First-principles data

## BeZn3S2Se2 (space group R3m, rhombohedral)
evGW@r²SCAN results
calculated smallest direct gap: 3.638 eV

## VTiCN (space group R3m, rhombohedral)
optB88-vdW results
volume: 9.4 Å³ per atom

## Fe2TeSeS2 (space group Pm, monoclinic)
PBEsol+DMFT results
largest lasting moment of a d shell in the paramagnet: 0.207 μB
largest instantaneous moment of a d shell: 1.622 μB
mass enhancement of the quasiparticles: 1.243

## B20 ruthenium monosilicide, uniaxial strain ∥ [110]: +0.8%
DFT-PBEsol results
volume: 12.9 Å³ per atom

## CoIn2 (space group Fddd, orthorhombic), +1.5% uniaxial deformation along [001], cell otherwise fixed
AM05 results
density of states within about 0.4 eV of the Fermi level: 0.967 states/eV per atom

## TiCo (space group Pm-3m), -2% biaxial strain in the (110) plane
DFT (r2SCAN) results
density of states within about 0.2 eV of the Fermi level: 0.594 states/eV per atom
mean Fermi velocity: 4.351 10⁵ m/s
spin polarisation near the Fermi level: 67.73 %
largest spin moment on one atom: 1.364 μB

## AuInSTe (space group R3m)
hybrid DFT (HSE06) results
volume: 29.7 Å³ per atom

## CdMnS2 (space group Cm, monoclinic)
DFT-PBEsol results
lattice constant a: 6.829 Å
lattice constant b: 4.008 Å
lattice constant c: 6.909 Å
density: 4.305 g/cm³
mean distance to the nearest neighbour: 2.391 Å
β of the conventional cell: 109.2 °

## Ti3Al7 (space group C2/m, monoclinic), (001) biaxial strain, ε = -1.2%
DFT (r2SCAN) results
longest distance from Ti to its first shell of neighbours: 2.894 Å
strain normal to the (001) plane: 0.659 %

## Sn2SeTe, nanosheet, -1.2% in-plane biaxial strain
DFT-PBEsol results
energy relative to the unstrained cell: 3.147 meV/atom
mean in-plane stress, positive in tension: -1.671 N/m

## Fe2NiAlC (space group P4/mmm, tetragonal)
DFT (LDA) results
volume: 9.9 Å³ per atom

## Bi3SbTe6 (space group R-3m)
DFT (LDA) results
calculated smallest direct gap: 0.288 eV

## Ni2CuS6 (space group C2/m, monoclinic)
r²SCAN+D3(BJ) results
volume: 16.0 Å³ per atom

## ScTi4Al5 (space group P4/mmm, tetragonal)
DFT-PBEsol results
density: 3.776 g/cm³
mean distance to the nearest neighbour: 2.823 Å
lattice constant a: 2.834 Å
lattice constant c: 20.33 Å
mean distance from the Al site to its 12 nearest neighbours: 2.848 Å

## LaSO (space group Cmce)
hybrid DFT (HSE06) results
calculated band gap: 2.56 eV
experimental value: optical gap 2.56 eV (the onset of absorption within the sulphur pairs, at an unstated temperature, by diffuse reflectance, on a powder)

## SbGaCl6 (space group C2, monoclinic)
rev-vdW-DF2 results
formation energy: -1.09 eV per atom

## AgCd2AlSe4 (space group Cm), +3% uniaxial strain along [100]
hybrid DFT (HSE06) results
calculated band gap: 1.13 eV

## KHgN3O6 (space group R3)
SCAN0 results
calculated smallest direct gap: 4.972 eV

## Sr3Cr2O8 (space group R-3m)
DFT (r2SCAN) results
volume: 13.9 Å³ per atom
experimental value: volume 13.89 Å³/atom (diffraction)

## FeIr4Zn2Sn (space group P4/mmm, tetragonal)
MACE-MPA-0 (machine-learned potential) results
remark: doubtful: it relaxed to a cell whose proportions differ from the given one's by over 8%
elastic constant C44: 110.5 GPa
Poisson's ratio (Hill average): 0.389
longitudinal speed of sound in a polycrystal: 4.343 km/s
transverse speed of sound in a polycrystal: 1.849 km/s
elastic Debye temperature: 253.8 K

## ZrNbC2 (space group P-3m1, trigonal)
DFT (r2SCAN) results
formation energy: -0.88 eV per atom

## CaCoAgSi2 (space group I-4m2, tetragonal), using the CaCoCuSi2 cell parameters
DFT (LDA) results
calculated band gap: 0.00 eV

## double perovskite Sr2YSbO6, at 8 GPa
DFT-PBEsol results
volume: 13.3 Å³ per atom

## Ni2TeSe3 (space group C2/m)
DFT (LDA) results
remark: doubtful: it includes the strain energy of another functional's geometry
energy relative to the R-3m order: -57.70 meV/atom

## AgC4As3 (space group Ima2, orthorhombic)
r²SCAN+D3(BJ) results
formation energy: 0.79 eV per atom

## RbLi2LaCl6 (space group R-3, rhombohedral)
DFT-PBEsol results
remark: doubtful
hole mass (harmonic mean over directions): 1.629 m_e

## W4Ir2PtAg (space group Pmm2, orthorhombic), (001) biaxial strain, ε = -0.5%
vdW-DF-cx results
density of states within about 0.2 eV of the Fermi level: 0.531 states/eV per atom

## Cu3Ag2In (space group C2, monoclinic)
optPBE-vdW results
formation energy: 0.06 eV per atom

## LiAlSiGeO6 (space group P2, monoclinic), (010) plane strained biaxially by +1%, remaining dimensions unchanged
G0W0+BSE results
binding energy of the lowest direct exciton: 1.316 eV
energy of the lowest bright exciton: 6.779 eV
refractive index at 589 nm with excitons: 1.542

## Ag2InSbSe4 (space group Fmm2, orthorhombic)
DFT (r2SCAN) results
energy relative to the I-4 order: -20.52 meV/atom

## Na2LiNiH6 (space group Fm-3m)
DFT (r2SCAN) results
Poisson's ratio (Hill average): 0.187
longitudinal speed of sound in a polycrystal: 6.164 km/s
transverse speed of sound in a polycrystal: 3.823 km/s
elastic Debye temperature: 606.6 K

## Ti6Ge2Si (space group P-62m)
PET-MAD-S 1.6 (machine-learned potential) results
remark: without LO-TO splitting
highest zone-center phonon frequency: 454 cm⁻¹